Computed values

Compound; Space group; Case; experiment; Theory; Remark; Result
Ba4Pd8P3NSb4; I4mm, tetragonal; -; -; PET-OMat-S (machine-learned potential); doubtful: it relaxed to a cell whose proportions differ from the given one's by over 8%; formation energy -0.58 eV/atom
Ru3Cu4Al3; Pm; Pd substituting for Cu (next to 2 Al, 5 Cu and 5 Ru), 12.5% Pd; -; DFT (PBEsol); -; mean density of states in a window of roughly ±0.4 eV centred on E_F 0.604 states/eV per atom
MgZnCd3O5; Cm; -; -; SevenNet-0 (machine-learned potential); -; mean atomic volume 15.0 Å³/atom
Al5GaN6; P31m, trigonal; (10-10) facet, 9.4 Å thick layer; -; hybrid DFT (HSE06); -; ionization potential (IP) 6.62 eV
VSn4S10; C2/m, monoclinic; freestanding sheet, layer count 2; -; DFT-LDA; -; largest single-site spin moment (m_max) 0.959 Bohr magnetons
HfZrTi2O8; I-4, tetragonal; -; -; DFT (PBEsol); -; "lattice constant a 4.937 Å; c lattice constant 10.37 Å; ρ 6.485 g/cm^3; mean nearest-neighbour distance 1.894 Å; mean separation ⟨d⟩ between titanium and its 4 closest neighbors 1.847 Å"
BaPbZrSnO6; F-43m, cubic; -; -; DFT (PBE); -; "ρ 7.386 g/cm^3; mean nearest-neighbour distance 2.260 Å; lattice constant a 8.363 Å; mean separation ⟨d⟩ between barium and its 12 closest neighbors 2.957 Å; mean separation ⟨d⟩ between lead and its 12 closest neighbors 2.957 Å"
Ga3AlN4; P3m1; (11-20) surface, 4.7 Å film; -; HSE06@PBE; -; electron affinity 3.70 eV
Pb2SnSe3; P-3m1, trigonal; (11-20) facet, 4.3 Å thick layer; -; revTPSS; doubtful: it includes the strain energy of another functional's geometry; surface energy γ 0.22 J m⁻²
CdZn3S3Se; Cm, monoclinic; -; -; MACE-MPA-0+D3(BJ) (machine-learned potential); -; bulk modulus B_0 68 GPa
AlB2-type yttrium diboride; P6/mmm, hexagonal; -; -; DFT (r2SCAN); -; mean density of states in a window of roughly ±0.4 eV centred on E_F 0.294 states/eV per atom
AlTaCSi; R3m; -; -; DFT (PBE); -; formation energy -0.20 eV/atom
Ga3PAsSb; P3m1, trigonal; neutral V_P defect, pure-element reservoirs, 24-atom supercell; -; PBE+D3; doubtful: it includes the strain energy of another functional's geometry; formation enthalpy 1.81 eV
AuCuSn2; P312, trigonal; -; -; DFT-LDA; doubtful: it includes the strain energy of another functional's geometry; formation energy -0.13 eV/atom
Ge5SSe2Te2; Cm; (010) surface, 6.0 Å film; -; DFT (PBEsol); doubtful: the cell's symmetry or starting geometry may have kept it from a lower structure; surface energy γ 0.42 J m⁻²
W (tungsten); Im-3m, cubic; -; volume 15.85 Å³/atom (diffraction); MEAM (force field); -; mean atomic volume 15.8 Å³/atom
Hf2SSe2Te; P3m1; neutral Hf vacancy (next to 3 Se and 3 Te), 24-atom cell, from the pure elements; -; PET-MAD-S 1.6 (machine-learned potential); doubtful: it includes the strain energy of another functional's geometry; formation enthalpy 5.18 eV
BiSb3SeTe5; Cm, monoclinic; neutral V_Te defect (site 1 of 5), pure-element reservoirs, 30-atom supercell; -; SevenNet-l3i5 (machine-learned potential); doubtful: it includes the strain energy of another functional's geometry; formation enthalpy 0.86 eV
GaAlSe3; Cc, monoclinic; -; -; RPBE+D3; -; formation energy -0.75 eV/atom
PdAu; -; (11-20) slab, approximately 8 Å thick, {110} in cubic notation, with platinum replacing the outermost palladium; -; RPBE; -; workfunction 5.05 eV
GeSi2; P3m1; P substituting for Si (next to 4 Si), 1 in 16; -; DFT-LDA; doubtful: the moment doesn't fit the electron count, so bands are partly filled on this k-mesh; "total spin moment m_s of the cell 0.553 Bohr magnetons; largest single-site spin moment (m_max) 0.029 Bohr magnetons"
Y2Al3In3N8; R-3m; -; -; PET-OMAD-S+D3(BJ) (machine-learned potential); -; formation energy -0.88 eV/atom
WSeTe; Pm, monoclinic; freestanding sheet, layer count 2; -; PBE+D3(BJ); -; cleavage energy 0.60 J m⁻²
WO2Cl2; Pmc21; -; WO2Cl2 (orthorhombic): density 4.67 g/cm³ (298 K); rev-vdW-DF2; -; "lattice constant a 8.002 Å; b-axis length 3.870 Å; c lattice constant 7.664 Å; ρ 4.012 g/cm^3; mean nearest-neighbour distance 1.997 Å"
HfZrS3Se; P3m1, trigonal; P_Se defect, 1 out of 4; -; DFT (PBEsol); doubtful: it includes the strain energy of another functional's geometry; energy of substitution 2.09 eV
alpha-cristobalite SiO2; P41212; -; volume 14.27 Å³/atom (296 K, diffraction); SevenNet-0+D3(BJ) (machine-learned potential); -; mean atomic volume 13.9 Å³/atom
Zn2SSe; Cm, monoclinic; (010) facet, 7.8 Å thick layer; -; DFT (PBEsol); -; electron affinity 3.60 eV
La2Ti2O7 (lanthanum dititanate); Cmc21, orthorhombic; neutral V_O defect (site 1 of 7), pure-element reservoirs, 44-atom supercell; -; SevenNet-l3i5 (machine-learned potential); -; formation enthalpy 4.92 eV
hexagonal molybdenum phosphide; -; (11-20) facet, 9.6 Å thick layer; -; DFT (PBEsol); -; mean density of states in a window of roughly ±0.2 eV centred on E_F 0.901 states/eV per atom
NbMoC2; P-3m1, trigonal; -; -; PET-MAD-S 1.6 (machine-learned potential); -; "second-order elastic constant C44 199.8 GPa; Poisson's ratio (Voigt–Reuss–Hill average) 0.233"
hcp aluminum; -; (10-10) facet, 9.8 Å thick layer; -; DFT (PBEsol); -; "mean nearest-neighbour distance 2.808 Å; slab thickness d between the centres of the outermost atoms 8.017 Å; separation of the closest pair of atoms 2.801 Å"
cristobalite-like boron phosphate; -; neutral V_P defect, 30-atom host supercell; -; DFT (r2SCAN); -; "total spin moment m_s of the cell 1 Bohr magnetons; largest single-site spin moment (m_max) 0.171 Bohr magnetons"